Computed values

Within r2SCAN+D4, bismuth bromide in Cmcm is found to have an electron DOS mass of 0.55 m_0, a smallest vertical gap to the next band up among states near the conduction band edge of 0.89 eV, a minimum directional electron effective mass of 0.29 m_0, a maximum directional electron effective mass of 1.50 m_0, an energy separation to the next conduction band at the CBM of 1.04 eV and a hole DOS mass of 3.43 m_0.
Within r2SCAN, FeAgSe₂ in Pmc2₁ is found to have an electron DOS mass of 6.57 m_0, a minimum directional electron effective mass of 1.47 m_0, a maximum directional electron effective mass of 16.45 m_0, an energy separation to the next conduction band at the CBM of 0.00 eV, a hole DOS mass of 1.06 m_0 and a hole effective mass in the lightest direction of 0.63 m_0.
Within r2SCAN+rVV10, rhombohedral ZIS is found to have an electron DOS mass of 0.17 m_0, a minimum directional electron effective mass of 0.17 m_0, a maximum directional electron effective mass of 0.20 m_0, an energy separation to the next conduction band at the CBM of 1.54 eV, a hole DOS mass of 2.39 m_0 and a hole effective mass in the lightest direction of 0.54 m_0.
AuFeSe₂ in I-42d was studied in r2SCAN+rVV10, where its electron DOS mass equals 1.66 m_0, its minimum directional electron effective mass equals 0.92 m_0, its maximum directional electron effective mass equals 5.19 m_0, its energy separation to the next conduction band at the CBM equals 0.67 eV, its hole DOS mass equals 1.45 m_0 and its hole effective mass in the lightest direction equals 0.57 m_0.
Within r2SCAN+rVV10, Ca₃N₂H₄ in R-3m is found to have an electron DOS mass of 3.30 m_0, a minimum directional electron effective mass of 0.73 m_0, a maximum directional electron effective mass of 1.31 m_0, an energy separation to the next conduction band at the CBM of 2.50 eV, a hole DOS mass of 4.31 m_0 and a hole effective mass in the lightest direction of 1.00 m_0.
BaZnSi2O6 in C2/c was studied in r2SCAN, where its electron DOS mass equals 0.42 m_0, its minimum directional electron effective mass equals 0.40 m_0, its maximum directional electron effective mass equals 0.45 m_0, its energy separation to the next conduction band at the CBM equals 1.98 eV, its hole DOS mass equals 5.19 m_0 and its hole effective mass in the lightest direction equals 2.57 m_0.
TaBi₂LaO₇ in Imma was studied in r2SCAN, where its electron DOS mass equals 1.55 m_0, its minimum directional electron effective mass equals 0.34 m_0, its maximum directional electron effective mass equals 3.03 m_0, its energy separation to the next conduction band at the CBM equals 0.22 eV, its hole DOS mass equals 3.28 m_0 and its hole effective mass in the lightest direction equals 1.47 m_0.
Within r2SCAN, Mn₂ThSr₂As₄ in R-3m is found to have an electron DOS mass of 1.91 m_0, a minimum directional electron effective mass of 0.48 m_0, a maximum directional electron effective mass of 1.97 m_0, an energy separation to the next conduction band at the CBM of 1.00 eV, a hole DOS mass of 1.41 m_0 and a hole effective mass in the lightest direction of 0.43 m_0.
Within r2SCAN, Tl3BS3 in P21/m is found to have an electron DOS mass of 0.69 m_0, a minimum directional electron effective mass of 0.23 m_0, a maximum directional electron effective mass of 1.18 m_0, an energy separation to the next conduction band at the CBM of 0.94 eV, a hole DOS mass of 1.18 m_0 and a hole effective mass in the lightest direction of 0.44 m_0.
Within r2SCAN+rVV10, CrAgTe₂ in R3m is found to have an electron DOS mass of 4.44 m_0, a minimum directional electron effective mass of 0.89 m_0, a maximum directional electron effective mass of 3.86 m_0, an energy separation to the next conduction band at the CBM of 0.61 eV, a hole DOS mass of 0.83 m_0 and a hole effective mass in the lightest direction of 0.43 m_0.
Within r2SCAN, HgPb₂Br₆ in C2/m is found to have an electron DOS mass of 4.62 m_0, a minimum directional electron effective mass of 1.18 m_0, a maximum directional electron effective mass of 6.53 m_0, an energy separation to the next conduction band at the CBM of 1.47 eV, a hole DOS mass of 2.85 m_0 and a hole effective mass in the lightest direction of 1.30 m_0.
Within r2SCAN, zinc orthoborate in Pnnm is found to have an electron DOS mass of 0.40 m_0, a minimum directional electron effective mass of 0.35 m_0, a maximum directional electron effective mass of 0.44 m_0, an energy separation to the next conduction band at the CBM of 1.61 eV, a hole DOS mass of 1.93 m_0 and a hole effective mass in the lightest direction of 0.75 m_0.
Within r2SCAN, GaFe₇N₈ in F-43m is found to have an electron DOS mass of 1.84 m_0, a minimum directional electron effective mass of 1.78 m_0, a maximum directional electron effective mass of 1.78 m_0, an energy separation to the next conduction band at the CBM of 0.44 eV, a hole DOS mass of 3.18 m_0 and a hole effective mass in the lightest direction of 1.54 m_0.
Within r2SCAN+rVV10, ordered GaSe₀.₇₅S₀.₂₅ in R3m is found to have an electron DOS mass of 0.18 m_0, a minimum directional electron effective mass of 0.17 m_0, a maximum directional electron effective mass of 0.23 m_0, an energy separation to the next conduction band at the CBM of 0.84 eV, a hole DOS mass of 0.81 m_0 and a hole effective mass in the lightest direction of 0.16 m_0.
bismuth metasilicate in Aem2 was studied in r2SCAN, where its electron DOS mass equals 0.53 m_0, its minimum directional electron effective mass equals 0.36 m_0, its maximum directional electron effective mass equals 1.36 m_0, its energy separation to the next conduction band at the CBM equals 1.21 eV, its hole DOS mass equals 1.88 m_0 and its hole effective mass in the lightest direction equals 0.74 m_0.
Within r2SCAN, Cd2P2Se6 in R-3 is found to have an electron DOS mass of 0.29 m_0, a minimum directional electron effective mass of 0.16 m_0, a maximum directional electron effective mass of 1.08 m_0, an energy separation to the next conduction band at the CBM of 0.81 eV, a hole DOS mass of 4.71 m_0 and a hole effective mass in the lightest direction of 0.84 m_0.
MnBiTe₂I in R3m was studied in r2SCAN+rVV10, where its electron DOS mass equals 1.54 m_0, its minimum directional electron effective mass equals 0.30 m_0, its maximum directional electron effective mass equals 20.2 m_0, its energy separation to the next conduction band at the CBM equals 0.19 eV, its hole DOS mass equals 4.81 m_0 and its hole effective mass in the lightest direction equals 0.94 m_0.
Within r2SCAN+rVV10, SrSn3Se4 in R3m is found to have an electron DOS mass of 0.52 m_0, a minimum directional electron effective mass of 0.26 m_0, a maximum directional electron effective mass of 0.37 m_0, an energy separation to the next conduction band at the CBM of 0.00 eV, a hole DOS mass of 0.14 m_0 and a hole effective mass in the lightest direction of 0.08 m_0.
ordered Hg₀.₅Zn₀.₅I₂ in P-4m2 was studied in r2SCAN, where its electron DOS mass equals 0.28 m_0, its minimum directional electron effective mass equals 0.29 m_0, its maximum directional electron effective mass equals 0.33 m_0, its energy separation to the next conduction band at the CBM equals 1.37 eV, its hole DOS mass equals 2.84 m_0 and its hole effective mass in the lightest direction equals 1.01 m_0.
boron monosulfide in P4₂/m was studied in r2SCAN+rVV10, where its electron DOS mass equals 0.87 m_0, its minimum directional electron effective mass equals 0.50 m_0, its maximum directional electron effective mass equals 0.58 m_0, its energy separation to the next conduction band at the CBM equals 0.48 eV, its hole DOS mass equals 0.58 m_0 and its hole effective mass in the lightest direction equals 0.47 m_0. Measurements on BS (R-3m) find a hole mass of 0.93 m_e (in the basal plane, 295 K, micro-ARPES).
CrSeI in Pmmn was studied in r2SCAN+rVV10, where its electron DOS mass equals 2.71 m_0, its minimum directional electron effective mass equals 0.25 m_0, its maximum directional electron effective mass equals 15.87 m_0, its energy separation to the next conduction band at the CBM equals 0.07 eV, its hole DOS mass equals 0.68 m_0 and its hole effective mass in the lightest direction equals 0.11 m_0.
Within r2SCAN+rVV10, CaGe3Te4 in Pm-3m is found to have an electron DOS mass of 0.48 m_0, a minimum directional electron effective mass of 0.18 m_0, a maximum directional electron effective mass of 0.18 m_0, an energy separation to the next conduction band at the CBM of 0.00 eV, a hole DOS mass of 0.16 m_0 and a hole effective mass in the lightest direction of 0.07 m_0.
Ga2Se3 in R3m was studied in r2SCAN+rVV10, where its electron DOS mass equals 0.73 m_0, its minimum directional electron effective mass equals 0.29 m_0, its maximum directional electron effective mass equals 0.33 m_0, its energy separation to the next conduction band at the CBM equals 1.04 eV, its hole DOS mass equals 3.89 m_0 and its hole effective mass in the lightest direction equals 0.41 m_0.
Within r2SCAN+rVV10, NbSe2Cl2 in P-1 is found to have an electron DOS mass of 3.92 m_0, a minimum directional electron effective mass of 0.60 m_0, a maximum directional electron effective mass of 7.26 m_0, an energy separation to the next conduction band at the CBM of 0.84 eV, a hole DOS mass of 4.66 m_0 and a hole effective mass in the lightest direction of 1.15 m_0.
SbAs₃Te₆ in P3m1 was studied in r2SCAN, where its electron DOS mass equals 0.51 m_0, its electron effective mass along the lightest direction (r2SCAN) equals 0.10 m_0, its m_e* (r2SCAN, heaviest direction) equals 0.17 m_0, its energy separation to the next conduction band at the CBM equals 0.43 eV, its hole DOS mass equals 0.83 m_0 and its hole effective mass in the lightest direction equals 0.35 m_0.
Within r2SCAN, rock-salt BaO in Fm-3m is found to have an electron DOS mass of 1.185 m_0, a minimum directional electron effective mass of 0.508 m_0, a maximum directional electron effective mass of 0.508 m_0, an energy separation to the next conduction band at the CBM of 4.28 eV, a hole DOS mass of 3.759 m_0 and a hole effective mass in the lightest direction of 1.035 m_0. Experimentally, BaO (phase not stated) has an electron mass of 0.59 m_e (600 K, Hall mobility).
Within r2SCAN, SrLi₂SiS₄ in I-42m is found to have an electron DOS mass of 0.45 m_0, a minimum directional electron effective mass of 0.42 m_0, a maximum directional electron effective mass of 0.49 m_0, an energy separation to the next conduction band at the CBM of 1.55 eV, a hole DOS mass of 0.87 m_0 and a hole effective mass in the lightest direction of 0.80 m_0.
BiAsO4 in I41/amd was studied in r2SCAN, where its electron DOS mass equals 4.18 m_0, its minimum directional electron effective mass equals 1.08 m_0, its maximum directional electron effective mass equals 2.20 m_0, its energy separation to the next conduction band at the CBM equals 0.16 eV, its hole DOS mass equals 3.40 m_0 and its hole effective mass in the lightest direction equals 0.67 m_0.
Within r2SCAN, AgKO₂ in Cmcm is found to have an electron DOS mass of 2.81 m_0, a minimum directional electron effective mass of 0.68 m_0, a maximum directional electron effective mass of 5.08 m_0, an energy separation to the next conduction band at the CBM of 0.04 eV, a hole DOS mass of 4.42 m_0 and a hole effective mass in the lightest direction of 1.39 m_0.
Within r2SCAN, AlZn₂CuS₄ in I-4 is found to have an electron DOS mass of 0.225 m_0, a minimum directional electron effective mass of 0.225 m_0, a maximum directional electron effective mass of 0.248 m_0, an energy separation to the next conduction band at the CBM of 0.75 eV, a hole DOS mass of 3.111 m_0 and a hole effective mass in the lightest direction of 1.289 m_0.
CaGeI₄ in P2₁/m was studied in r2SCAN+rVV10, where its electron DOS mass equals 2.36 m_0, its minimum directional electron effective mass equals 0.24 m_0, its maximum directional electron effective mass equals 46.67 m_0, its energy separation to the next conduction band at the CBM equals 0.26 eV, its hole DOS mass equals 5.12 m_0 and its hole effective mass in the lightest direction equals 1.08 m_0.
GaInS₃ in Ama2 was studied in r2SCAN+rVV10, where its electron DOS mass equals 0.32 m_0, its minimum directional electron effective mass equals 0.30 m_0, its maximum directional electron effective mass equals 0.39 m_0, its energy separation to the next conduction band at the CBM equals 0.75 eV, its hole DOS mass equals 1.78 m_0 and its hole effective mass in the lightest direction equals 0.60 m_0.